Computed values

| Crystal | Symmetry | System | Functional | Remark | net magnetic moment μ [μ_B/atom] | lab value |
|---|---|---|---|---|---|---|
| Al4CdCoO8 | F-43m | on the lattice of CoCuAl4O8 | DFT (r2SCAN) | - | 0.2 | - |
| Co2NiPd | P4/nmm | - | DFT-PBEsol | - | 1.1 | - |
| rosiaite-type NiO6Sb2 | P-31m | at 1.5 GPa | DFT (r2SCAN) | - | 0.2 | - |
| La4P2SeV | P2/m | - | DFT-PBEsol | not the ground state | 0.5 | - |
| Ag2MnSe4Si | I-4 | on the lattice of Na2MnSiSe4 | DFT-PBEsol | doubtful: it relaxed to a cell whose proportions differ from the given one's by over 8% | 0.0 | - |
| MnFe | P6mm | - | rSCAN | - | 3.2 | - |
| Co5Ni2PdPt2 | P4/mmm | - | DFT (r2SCAN) | - | 1.2 | - |
| CoNi2 | C2/m | - | vdW-DF2 | - | 0.9 | - |
| Fe4Ir2GaGe | P-4m2 | - | hybrid DFT (HSE06) | - | 1.6 | - |
| fct CoPt | - | +4.5% biaxial strain in the (001) plane, other dimensions held | DFT-PBEsol | - | 1.2 | unstrained CoPt (P4/mmm): net moment = 1.2 μB/atom |
| Mo7Ni | Im-3m | on the lattice of Ta7Ni | DFT-PBEsol | - | 0.0 | - |
| CoPtRhTa | Pmmm | -0.5% uniaxial strain along [001] | r²SCAN-L | - | 0.2 | - |
| CoCu11 | C2/m | +3% biaxial strain in the (010) plane | DFT (r2SCAN) | - | 0.2 | - |
| CoGeRh2 | I4/mmm | on the lattice of Rh2CoSn | MVS | - | 0.7 | - |
| Cr2MnSe6Si | R3 | -2% biaxial strain in the (0001) plane | MS-PBEl | - | 1.1 | - |
| Co5Ni4Rh | P3m1 | -0.75% biaxial strain in the (0001) plane | MS-PBEl | - | 1.2 | - |
| MnMoAs2 | Pmn21 | spins up-down-up-down | DFT (r2SCAN) | - | 0.0 | - |
| AuGdMg2 | I4/mmm | - | DFT (r2SCAN) | - | 0.0 | - |
| Co6Si5Ti | Cmmm | at 6 GPa | DFT (r2SCAN) | - | 0.5 | - |
| Fe2Pd2Ni3 | C2/m | - | DFT (r2SCAN) | - | 1.3 | - |
| VS2 | Fmm2 | - | PBEsol+SOC | - | 0.2 | - |
| GaV3 | P6_3/mmc | on the lattice of V3Sn | DFT (LDA) | - | 0.0 | - |
| LiP2Pd2Sm | P-3m1 | - | PBEsol+SOC | - | 0.9 | - |
| Ni4Pt7 | P-1 | -2% biaxial strain in the (010) plane | DFT-PBEsol | - | 0.4 | - |